First-principles data

Compound, Space group, Case, Functional, Remark, Result, experiment
zinc oxide (ZnO), "P6_3mc, #186", "Zn-site Na at the (11-20) prism-plane stacking fault, fault vector 1/2[1-101], defect charge q = -1", DFT (r2SCAN), -, "Bader charge on Na at the site closest to the fault plane 0.86 e; nearest-neighbour distance of Na at the site closest to the fault plane 2.157 Å; net atomic charge of Na from Bader analysis, far from the fault 0.86 e; nearest-neighbor distance of Na far from the fault 2.184 Å", -
amorphous SiO2 with 1.4 free OH per nm², -, "etch step (*O)3Si(OH) + HF(g) → (*O)3SiF + H2O(g) (HF replacing OH), at the Si that starts bonded to O at 1.62, O at 1.63, O at 1.65 and O at 1.66 Å, whose 1.62 Å bond breaks, 1.45 nm² cell", transition-state theory on HSE06-D3(BJ)//r2SCAN+rVV10 with a ωB97M-V cluster correction, "r2SCAN+rVV10 missed its lab check on barriers; one patch of a glass that a learned potential made; one site of one small amorphous model; the surface is metastable, as it has a lower form", log10 of the reaction rate per free site in s⁻¹ from the gas phase at 1 Torr and 25 °C -8.0; log10 of the reaction rate per free site in s⁻¹ from the gas phase at 1 Torr and 250 °C -3.6; log10 of the reaction rate per free site in s⁻¹ from the gas phase at 1 Torr and 600 °C -1.2; log10 of the rate constant in s⁻¹ for reaction from the adsorbed state at 25 °C -4.6; log10 of the rate constant in s⁻¹ for reaction from the adsorbed state at 250 °C 2.4; log10 of the rate constant in s⁻¹ for reaction from the adsorbed state at 600 °C 6.0, -
reaction of [Ni(H2O)6]²⁺ with C6H5N3 in water to give [Ni(C6H5N3)(H2O)5]²⁺ and H2O, -, "ligand, in any protonation state: benzotriazole", ωB97M-V/SMD//B3LYP-D4 with 12 explicit outer waters, this method missed its lab check; the method's mean absolute error on like measurements is 1.8 log units, binding constant expressed as log10 K at 25 °C 2.6; Δ_rG⦵(25 °C) -14.8 kJ mol⁻¹, -
gaseous Hf(NHSi(NH2)3)(N(CH3)2)2Cp, -, -, ωB97X-D3(BJ), -, electric dipole magnitude 2.24 D, -
bare (110) face of tungsten, -, "reaction [C4H10O3Si]H* + HfCl4 → [C4H10O3Si]HfCl3* + HCl at a full inhibitor layer of butyltrihydroxysilane (bound by Si(nBu)(OH)3 → SiC4H11O3* + ½ H2; 5.4 per nm²), less one molecule per cell,, 1.48 nm² surface unit cell, gas-phase pressure of 10 Pa", transition-state theory on rev-vdW-DF2//r2SCAN+rVV10, "not checked against measurements; from a constrained structure, not a true saddle; the reference layer relaxed to a lower form; with estimated vibrations", "activation energy for reaction out of the adsorbed state from the Arrhenius equation at 250 °C 0.62 eV; lg(k/s⁻¹) for the reaction starting from the adsorbed state, 250 °C 5.3; log10 of the fraction of impinging molecules that react at 250 °C -9.2", -
a regular Al-O bond near the interface of Al2O3 on GaN(0001), -, "1.6 Å into the amorphous Al2O3 from interface 1, the Ga face, (0001), of GaN against Al2O3, total charge 0, reaction: among the atoms of Al-O + H2, a step that breaks Ga-O, O-Al and H-H and forms Ga-H and O-H", hybrid DFT (HSE06), one path at one site in one model; not checked against measurements, "energy change from the isolated neutral site and gaseous H2 to the initial state 0.93 eV; final-state energy on the reaction path, measured from the unreacted neutral site and isolated H2 1.32 eV", -
gas-phase dissociation Bi(NMe2)⁻ → Bi⁻ + NMe2, -, -, ωB97M-V//ωB97X-D3(BJ), not checked against measurements, D(0 K) 1.54 eV, -
V_O with 2 added H near the a-Al2O3/a-InGaZnO4 interface, -, 5.1 Å into the a-Al2O3 from interface 1, DFT (r2SCAN), one site in one model; a nearby site is lower; a lower state of another sort isn't counted; a lower structure may be missing; the passivant doesn't stay bonded at the defect; not checked against measurements, "BE (positive if bound) vs. 2 separate interstitial H 5.2 Å into a-Al2O3, E_F set at the a-InGaZnO4 VBM -0.29 eV; E_bind (>0 if bound) with respect to 2 separate H_i at 5.2 Å inside a-Al2O3, E_F at the a-InGaZnO4 mid-gap -0.29 eV", -
3C-SiC, F-43m, "vacancy of Si next to interstitial H, 3C polytype, charge -1, spin 1, about C3v symmetry, nucleus: Si with 4 C at 1.83 to 1.91 Å, 1.83 Å from the atom with the most spin, mean of 6 alike", hybrid DFT (HSE06), the isotropic part lacks core polarization, ²⁹Si isotropic hyperfine coupling constant 11.2 MHz; ²⁹Si anisotropic HFCC A_aniso (A∥ = A_iso + 2A_aniso) -0.45 MHz, -
"HBr-covered Ge(100), 4.7 molecules/nm² adsorbed on the clean p(2×2) buckled-dimer reconstruction", -, 1.28 nm² supercell, r2SCAN+rVV10, "a rebuilt layer, which a real surface needn't reach; this method missed its lab check on level shifts", "vacuum-level shift ΔE_vac from the unmodified surface, with the slab-interior potential as reference 0.87 eV", -
amorphous WO3 with 4.1 × 10¹⁴ OH/cm² (model of W native oxide), -, "tricarbonyl(trimethylenemethane)ruthenium adsorbed on a full inhibitor layer of butylphosphonic acid (bound by BuPO3H2 + OH* → PC4H10O3* + H2O; 1.4 per nm²), less one molecule per cell,, 1.46 nm² surface unit cell, gas-phase pressure of 10 Pa", transition-state theory on r2SCAN+rVV10, not checked against measurements; one patch of a glass that a learned potential made; with estimated vibrations, "log10 θ_mol,eq (fractional, non-reactive) at 250 °C -7.2", -
ZrSiO4, "I4_1/amd, #141", "substitutional N impurity at the O site, charge 0, spin 1/2, about Cs symmetry, nucleus: Si with 3 O at 1.62 Å and 1 N at 1.71 Å, 1.71 Å from the atom with the most spin", hybrid DFT (HSE06), the isotropic part lacks core polarization, smallest-magnitude principal value of the ²⁹Si hyperfine tensor 32.4 MHz; ²⁹Si principal hyperfine coupling constant (intermediate in magnitude) 33.2 MHz; silicon-29 hyperfine interaction along the principal axis of strongest coupling 35.9 MHz, -
bare (111) face of copper, -, "reaction BuCCH → C6H9* + H* (by C-H scission; BuCCH = 1-hexyne), 0.88 nm² surface unit cell, gas-phase pressure of 10 Pa", transition-state theory on rev-vdW-DF2//r2SCAN+rVV10, this method missed its lab check on sticking probabilities; assumes that the H is carried off, "base-10 logarithm of the per-site net rate in s⁻¹ at 150 °C, assuming no competing reactions -3.1; base-10 logarithm of the per-site net rate in s⁻¹ at 250 °C, assuming no competing reactions -0.1; base-10 logarithm of the per-site net rate in s⁻¹ at 350 °C, assuming no competing reactions 0.1; base-10 logarithm of the per-site net rate in s⁻¹ at 450 °C, assuming no competing reactions 0.1", -
H-terminated GaN(0001) apart from the reaction site, -, "reaction CH3* + H* → CH4(g) (recombinative desorption) at two neighbouring top atoms (In-CH3 and Ga-H), θ(H) = 3/4, in-plane cell area 1.05 nm²", transition-state theory on ωB97M-V//r2SCAN+rVV10, r2SCAN+rVV10 missed its lab check on barriers, log10 of the rate constant in s⁻¹ at 700 °C -2.1; log10 of the rate constant in s⁻¹ at 900 °C 0.5; log10 of the rate constant in s⁻¹ at 1100 °C 2.3, -
hafnium zirconium oxide (HfZrO4), "Pc, #7", "substitutional Cu impurity at the Hf site, polar orthorhombic phase, Hf and Zr in alternate (001) planes, charge +1, spin 2, about C1 symmetry, nucleus: Cu with 6 O at 1.94 to 2.22 Å, part of the defect and with the most spin", PBEsol on HSE06 geometries, "this charge is never the stable one; a lower, rearranged state exists; not a gapped ground state in this method", Voronoi spin population of the atom 0.903 electrons, -
gaseous FeCpEt(CO), -, name: carbonyl(cyclopentadienyl)(ethyl)iron, ωB97M-V//ωB97X-D3(BJ), -, iron 3d content of the orbital containing the added electron in the rearranged negative ion 84 %; carbon 2p content of the orbital containing the added electron in the rearranged negative ion 7 %; iron 4s content of the orbital containing the added electron in the rearranged negative ion 6 %; root-mean-square radius of the orbital occupied by the excess electron in the rearranged anion 1.2 Å, -
beta-Ga2O3, -, "substitutional La impurity at the Ga site, neutral defects on octahedrally coordinated Ga sites at 1×10²⁰ cm⁻³, orientation-averaged", PBEsol (partly with r2SCAN force constants) + T-matrix and Boltzmann transport, the same calculation in r2SCAN missed its lab check, κ_lat at room temperature with boundary scattering (L = 20 nm) 4.85 W/mK; κ_lat at room temperature with boundary scattering (L = 100 nm) 7.04 W/mK; κ_lat at room temperature with boundary scattering (L = 1000 nm) 9.60 W/mK, -
cleavage of the Si–H bond in the silicon cluster model Si(SiH3)3–H by HF in aqueous solution, -, "3 more waters included explicitly, 1 mol dm⁻³ etchant, proceeds directly with no adduct", LC-ωPBE-D3(BJ)/SMD//B3LYP-D4, this method missed its lab check; the change with temperature is unreliable, "log₁₀(k_TST/s⁻¹) per bond (80 °C, [etchant] = 1 M) -4.8", -
SrPb intermetallic, "Cmcm, #63", c < a < b setting, DFT (r2SCAN), -, lattice parameter a 5.110 Å; b 12.249 Å; unit-cell edge length c 4.670 Å, "a = 5.018, b = 12.23, c = 4.648 Å (on the paper's own axes)"
NiAl intermetallic, "Pm-3m, #221", "(6 5 -1) surface plane, vicinal to (110), no surface reconstruction", DFT-PBEsol, not checked against measurements, work function Φ 4.7 eV, -
gas-phase dissociation i-C3F7⁺ → C3F6 + F⁺, -, parent molecule: heptafluoroisopropyl radical, ωB97M-V//ωB97X-D3(BJ), not checked against measurements, D(0 K) 10.34 eV, -
[W(OH)2(H2O)4]2+ = [W(OH)3(H2O)3]+ + H+ (aqueous), -, -, PBE0-D3(BJ)/SMD//B3LYP-D4 with 12 explicit outer waters, the same calculation in ωB97M-V/SMD missed its lab check; the method's mean absolute error on like measurements is 2.2 log units, negative base-10 logarithm of the acid dissociation constant at 25 °C 2.7, -
rs-Al0.75Sc0.25N doped with 12.5 cat.% Ca and compensated by V_N on 4.17% of the N sites, -, "no applied stress, one SQS realization with cell contents Al30Sc12Ca6N46", r2SCAN+rVV10, not checked against measurements, lattice parameter a 4.284 Å, -
SiBr4 adsorbed on the (10-12) facet of TaSi2 with Si as the terminating layer, -, -, rev-vdW-DF2, -, ΔZPE of adsorption 0.02 eV; total net Bader charge summed over the adsorbate atoms -0.04 e; Δφ on adsorption at 1.53 nm² per adsorbate -0.12 eV; ω_max of the adsorbate (harmonic) 473 cm^-1, -
amorphous ternary oxide containing gallium and zinc in a mole ratio of 1 to 1, -, "Zn atom (bonded to 4 O at 1.95 to 2.08 Å) (the higher in coupling of 2 such), defect-free, melt-quenched sample 2", DFT (r2SCAN), such values missed their lab check; a learned potential made the glass, ⁶⁷Zn NQCC (C_Q) 30.7 MHz; asymmetry parameter of the nuclear quadrupole interaction 0.26, -
SiF3–OSi(NH2)3 in aqueous solution, -, prior to attack on the bond marked by the dash, ωB97M-V/SMD//B3LYP-D4, -, Wiberg bond index of the Si–O bond to the leaving group 0.83; IAO atomic charge at the Si centre 2.14 e; net atomic charge of the leaving O from IAO population analysis -1.02 e; energy of the highest occupied molecular orbital -9.486 eV; ε_LUMO (orbital may be diffuse) 0.623 eV, -
amorphous InGaZnO4 with 6.9 OH per 100 Å² of surface, -, "reaction Hf(NMe2)4 → Hf(NMe2)3* + NMe2* (Hf(NMe2)4 = tetrakis(dimethylamido)hafnium), surface cell area 1.16 nm²", r2SCAN+rVV10, one patch of a glass that a learned potential made; the slab has a lower form, final-state (FS) bond length of the new Hf–O bond 2.11 Å; final-state (FS) bond length of the new N–Ga bond 1.90 Å, -
"InSe (3 ML, AbbA BccB CaaC stacking)", -, "bottom-up stacking notation, uppercase anions, clamped-ion calculation with symmetric dual-gate doping and 300 K carriers", DFT (LDA), not checked against measurements, share of the doped holes in layer 1 from the bottom at p_2D = 0.3×10¹³ cm⁻² 0.26; share of the doped holes in layer 2 from the bottom at p_2D = 0.3×10¹³ cm⁻² 0.48; share of the doped holes in layer 3 from the bottom at p_2D = 0.3×10¹³ cm⁻² 0.27; fraction of the added charge held by layer 1 from the bottom with the stack doped to 0.3×10¹³ electrons per cm² 0.30; fraction of the added charge held by layer 2 from the bottom with the stack doped to 0.3×10¹³ electrons per cm² 0.35; fraction of the added charge held by layer 3 from the bottom with the stack doped to 0.3×10¹³ electrons per cm² 0.34, -
Si-doped tetragonal HfO2 (P42/nmc) with 6.25% of the cation sites substituted, -, "ε_xx = ε_yy = +1% referred to the polar phase's (111) plane, this phase's own lowest-energy orientation, one SQS realization, Hf30Si2O64", DFT-PBEsol, "the same calculation in r2SCAN+rVV10 missed its lab check; the tetragonal cell is distorted, and is tetragonal only on average", energy relative to the polar orthorhombic Pca2_1 film -9.7 meV per formula unit, -
Al–F bond cleavage in adsorbed Al(CH3CH(CH2)CH3)F to give adsorbed Al(CH3CH(CH2)CH3) and F on Al/Ir-terminated IrAl(110), -, -, optB88-vdW//rev-vdW-DF2, the same calculation in rev-vdW-DF2 missed its lab check, activation barrier relative to the adsorbed reactant 0.85 eV, -
zinc blende AlN with Ga on 83.3% of the cation sites, -, "stress-free, one quasi-random Ga40Al8N48 cell", DFT (r2SCAN), not checked against measurements, total energy relative to the wurtzite structure 16.5 meV per formula unit, -
zinc-blende AlP, -, "substitutional O impurity at the P site, off-centre O configuration, q = -1, n_def = 1 × 10^20 cm^-3, phonon–electron scattering omitted", PBEsol (partly with r2SCAN force constants) + T-matrix and Boltzmann transport, the same calculation in r2SCAN missed its lab check on dopants that give free carriers; the defect's scattering is probably a little low, k_L (T = 200 K) 60.7 W/mK; k_L (T = 400 K) 33.1 W/mK; k_L (T = 600 K) 23.3 W/mK, -